[r2SCAN+rVV10] CaPb5Br12 [C2/m]: computed E_gap = 3.01 eV
[r2SCAN+rVV10] Ag2CdGeTeSe3 [Cm]: computed E_gap = 0.18 eV
[r²SCAN] SmN [Fm-3m] (remark: 4f levels left out): computed E_gap = 0.19 eV [expt.: SmN (Fm-3m): optical gap = 1.3 eV (give or take 0.1, at an unstated temperature, by optical reflection and transmission, on a polycrystalline film)]
[r²SCAN] LaSiO3F [P-62c]: computed E_gap = 5.50 eV